Computed values

N12 gives Ni$_{12}$AlAgCu$_{2}$ (P-1) a calculated band gap of 0.00 eV.

r²SCAN gives Co$_{3}$Rh$_{5}$Zn$_{4}$B$_{4}$ (P1) a volume of 11.1 Å³ per atom.

TM predicts that SrCa$_{2}$Pd$_{2}$ (P4/mbm) (remark: doubtful) has a density of states within about 0.2 eV of the Fermi level of 0.338 states/eV per atom.

rVV10 predicts that Se substituting for As (next to 4 Ga) in Ga4BAs5 (I-4) (1 in 15) (remark: doubtful: it includes the strain energy of another functional's geometry) has a substitution energy of 0.28 eV.

r²SCAN gives an YbVO$_{4}$(100) slab (I4$_{1}$/amd) (3.5 Å thick) a calculated band gap of 0.29 eV. In experiments on bulk YbVO4 (I41/amd), the band gap is 3.79 eV (optical absorption).

PBEsol predicts that Zr$_{2}$PtSi$_{2}$ (Immm) has a density of states within about 0.4 eV of the Fermi level of 0.548 states/eV per atom.

r²SCAN predicts that Zr$_{3}$TaN$_{2}$ (Cmcm) has a density of states within about 0.4 eV of the Fermi level of 0.409 states/eV per atom.

optPBE-vdW predicts that MgHg2STeSe (No. 1) (remark: doubtful: it includes the strain energy of another functional's geometry) has an energy of mixing from MgHg2STe2 and MgHg2SSe2 in the Cm structure of -8.962 meV/atom.

rev-vdW-DF2 gives TiRh$_{3}$ (P6$_{3}$/mmc) (remark: doubtful: it includes the strain energy of another functional's geometry) an energy of formation of -0.62 eV per atom.

r²SCAN gives a Ti$_{4}$CoGe$_{3}$(101) slab (I4/mcm) (8.8 Å thick) a calculated band gap of 0.00 eV.

PBEsol predicts that a NiAl(11-20) slab (P3m1) (8.2 Å thick) has a density of states within about 0.2 eV of the Fermi level of 0.742 states/eV per atom.

vdW-DF gives a nanosheet of SrInBF$_{6}$ (P1) (1-layer) a mean electron mass of 0.72 electron masses.

HSEsol gives a neutral Sn vacancy (next to 2 Au, 3 Cu, 1 In and 3 Sn) in Au$_{2}$Cu$_{3}$InSn$_{6}$ (Cm) (supercell of 36 atoms) a density of states within about 0.4 eV of the Fermi level of 0.324 states/eV per atom.

MGGAC predicts that a MgPd$_{2}$(001) slab (Pnma) (16.2 Å thick) has a work function of 4.12 eV.

r²SCAN+SOC predicts that a neutral Pd vacancy in Zr$_{3}$Pd$_{2}$In (P4/mmm) (24-atom supercell, elemental reference states) (remark: doubtful: it includes the strain energy of another functional's geometry) has a defect formation energy of 2.30 eV.

HISS gives a neutral C interstitial in Mg2Ir5AlB2 (P4/mbm) (40-atom cell) a density of states within about 0.4 eV of the Fermi level of 0.159 states/eV per atom.